Computed values

When ZnMnGe (space group P4/nmm, #129) is calculated with DFT-r2SCAN (remark: the magnetic order is undecided), the largest site-resolved magnetic moment is 3.34 μB, the magnetization is 0.00 T, the abs(P(EF)) is 0.00 % and the lowest energy among non-FM spin configurations, referenced to FM is -2 meV per magnetic atom.
We ran DFT-r2SCAN on Fe7Mn6 (space group Cm, #8) and found that its largest site-resolved magnetic moment is 3.12 μB, its magnetization is 0.00 T, its abs(P(EF)) is 0.00 % and its lowest energy among non-FM spin configurations, referenced to FM is -81.5 meV per magnetic atom.
We ran r2SCAN+rVV10 on InMnCuSe3 (space group Cm, #8) and found that its largest site-resolved magnetic moment is 4.22 μB, its magnetization is 0.00 T and its lowest energy among non-FM spin configurations, referenced to FM is -41 meV per magnetic atom.
We ran DFT-r2SCAN on Cu3O2 (space group R-3m, #166) and found that its largest site-resolved magnetic moment is 0.25 μB, its magnetization is 0.18 T, its abs(P(EF)) is 16 % and its lowest energy among non-FM spin configurations, referenced to FM is 13 meV per magnetic atom.
We ran DFT-r2SCAN on MoSn8Al15O32 (space group P1, #1) and found that its largest site-resolved magnetic moment is 1.12 μB and its magnetization is 0.04 T.
When triclinic VFeO4 is calculated with r2SCAN+U, the largest site-resolved magnetic moment is 3.99 μB, the magnetization is 0.00 T and the lowest energy among non-FM spin configurations, referenced to FM is -10 meV per magnetic atom. In the lab, it shows an ordered moment of 4.51 μB (for Fe, the largest of three sites, along the ellipse's major axis, at 2 K, by neutron diffraction).
We ran revTPSS on CoPdSi (space group P4/nmm) (remark: the magnetic order is undecided) and found that its largest site-resolved magnetic moment is 0.20 μB, its magnetization is 0.06 T, its abs(P(EF)) is 25 % and its lowest energy among non-FM spin configurations, referenced to FM is 0.0 meV per magnetic atom.
We ran r2SCAN+rVV10 on NiCeSb2 (space group P4/nmm, #129) and found that its largest site-resolved magnetic moment is 0.89 μB, its magnetization is 0.00 T, its abs(P(EF)) is 0.00 % and its lowest energy among non-FM spin configurations, referenced to FM is -9 meV per magnetic atom.
When Li2Mn5F12 (space group P21/c) is calculated with r2SCAN+U, the largest site-resolved magnetic moment is 4.27 μB, the magnetization is 0.00 T and the lowest energy among non-FM spin configurations, referenced to FM is -16 meV per magnetic atom.
We ran DFT-r2SCAN on Co2Ge3 (space group C2/c, #15) (remark: the magnetic order is undecided) and found that its largest site-resolved magnetic moment is 0.10 μB, its magnetization is 0.03 T, its abs(P(EF)) is 42 % and its lowest energy among non-FM spin configurations, referenced to FM is 1 meV per magnetic atom.
We ran DFT-r2SCAN on hexagonal Laves phase Fe2Ti and found that its largest site-resolved magnetic moment is 2.56 μB, its magnetization is 1.00 T and its abs(P(EF)) is 11 %. In the lab, Fe2Ti (P63/mmc) shows an ordered moment of 1.4 μB (for Fe, the largest, on the 6h site, at 4 K).
When Ir7Co24Sc16As (space group C2/m, #12) is calculated with DFT-r2SCAN, the largest site-resolved magnetic moment is 1.68 μB, the magnetization is 0.00 T, the abs(P(EF)) is 0.00 % and the lowest energy among non-FM spin configurations, referenced to FM is -10 meV per magnetic atom.
We ran DFT-r2SCAN on In3CuZr5 (space group P-62m, #189) and found that its largest site-resolved magnetic moment is 0.26 μB, its magnetization is 0.00 T, its abs(P(EF)) is 0.00 % and its lowest energy among non-FM spin configurations, referenced to FM is -12 meV per magnetic atom.
We ran DFT-HSE06 on ZnNiGeO4 (space group P4122) and found that its largest site-resolved magnetic moment is 1.70 μB, its magnetization is 0.00 T and its lowest energy among non-FM spin configurations, referenced to FM is -2 meV per magnetic atom.
When Ga4Ru5Mn (space group P4/mmm, #123) is calculated with DFT-r2SCAN (remark: the magnetic order is undecided), the largest site-resolved magnetic moment is 3.23 μB, the magnetization is 0.00 T, the abs(P(EF)) is 0.00 % and the lowest energy among non-FM spin configurations, referenced to FM is -1 meV per magnetic atom.
We ran DFT-r2SCAN on Ti3CaO (space group Cmcm, #63) (remark: the magnetic order is undecided) and found that its largest site-resolved magnetic moment is 0.04 μB, its magnetization is 0.03 T, its abs(P(EF)) is 16 % and its lowest energy among non-FM spin configurations, referenced to FM is 1 meV per magnetic atom.
When Pb3Sc5 (space group P6_3/mcm, #193) is calculated with r2SCAN+rVV10 (remark: the magnetic order is undecided), the largest site-resolved magnetic moment is 0.06 μB, the magnetization is 0.03 T, the abs(P(EF)) is 6 % and the lowest energy among non-FM spin configurations, referenced to FM is 0.0 meV per magnetic atom.
We ran DFT-r2SCAN on PuMgRhIn3 (space group Pmma) and found that its largest site-resolved magnetic moment is 4.99 μB, its magnetization is 0.00 T, its abs(P(EF)) is 0.00 % and its lowest energy among non-FM spin configurations, referenced to FM is -23 meV per magnetic atom.
We ran r2SCAN+rVV10 on SrTi2Bi2O (space group P4/mmm) and found that its largest site-resolved magnetic moment is 0.49 μB, its magnetization is 0.00 T, its abs(P(EF)) is 0.00 % and its lowest energy among non-FM spin configurations, referenced to FM is -23 meV per magnetic atom.
When Co(H2PO2)Cl·H2O (space group Pbca, #61) is calculated with r2SCAN+rVV10, the largest site-resolved magnetic moment is 2.56 μB, the magnetization is 0.00 T and the lowest energy among non-FM spin configurations, referenced to FM is -6 meV per magnetic atom.
When Al4Ni15Ti (space group P4/mmm, #123) is calculated with DFT-r2SCAN (remark: the magnetic order is undecided), the largest site-resolved magnetic moment is 0.37 μB, the magnetization is 0.18 T, the abs(P(EF)) is 69 % and the lowest energy among non-FM spin configurations, referenced to FM is 1 meV per magnetic atom.
When WBe8Sn3Si4As16 (space group I-4) is calculated with DFT-r2SCAN (remark: the magnetic order is undecided), the largest site-resolved magnetic moment is 1.13 μB, the magnetization is 0.04 T and the lowest energy among non-FM spin configurations, referenced to FM is -5 meV per magnetic atom.
We ran DFT-HSE06 on VCaSiO5 (space group P2_1/c, #14) and found that its largest site-resolved magnetic moment is 0.72 μB, its magnetization is 0.00 T and its lowest energy among non-FM spin configurations, referenced to FM is -1 meV per magnetic atom.
When GaFe47Ge16 (space group I4/mmm, #139) is calculated with DFT-r2SCAN, the largest site-resolved magnetic moment is 2.76 μB, the magnetization is 1.81 T, the abs(P(EF)) is 2 % and the lowest energy among non-FM spin configurations, referenced to FM is 65 meV per magnetic atom.
We ran r2SCAN+U on MnFeO(BO3) (space group Pnma) and found that its largest site-resolved magnetic moment is 4.13 μB, its magnetization is 0.00 T and its lowest energy among non-FM spin configurations, referenced to FM is -80.3 meV per magnetic atom.
We ran r2SCAN+U on V3Si2O8 (space group Pc, #7) and found that its largest site-resolved magnetic moment is 1.94 μB, its magnetization is 0.00 T and its lowest energy among non-FM spin configurations, referenced to FM is -93 meV per magnetic atom.
We ran r2SCAN+U+rVV10 on V2O3(OH)2 (space group C2/m) (remark: the magnetic order is undecided) and found that its largest site-resolved magnetic moment is 0.79 μB, its magnetization is 0.27 T and its lowest energy among non-FM spin configurations, referenced to FM is 1 meV per magnetic atom.
We ran r2SCAN+U on Cs3RbCu4S8O32 (space group P-1, #2) and found that its largest site-resolved magnetic moment is 1.02 μB, its magnetization is 0.00 T and its lowest energy among non-FM spin configurations, referenced to FM is -15 meV per magnetic atom.
We ran DFT-HSE06 on VPtO4 (space group Cmmm, #65) and found that its largest site-resolved magnetic moment is 0.82 μB, its magnetization is 0.00 T and its lowest energy among non-FM spin configurations, referenced to FM is -11 meV per magnetic atom.
When W12Sc11SbO48 (space group P2/m, #10) is calculated with r2SCAN+U (remark: the magnetic order is undecided), the largest site-resolved magnetic moment is 0.45 μB, the magnetization is 0.16 T and the lowest energy among non-FM spin configurations, referenced to FM is -2 meV per magnetic atom.
We ran PBE0 on CoCuAg2O4 (space group P2/m, #10) and found that its largest site-resolved magnetic moment is 1.08 μB and its magnetization is 0.26 T.
When NbCuO3F (space group P-1, #2) is calculated with r2SCAN+U, the largest site-resolved magnetic moment is 0.73 μB, the magnetization is 0.00 T and the lowest energy among non-FM spin configurations, referenced to FM is -2 meV per magnetic atom.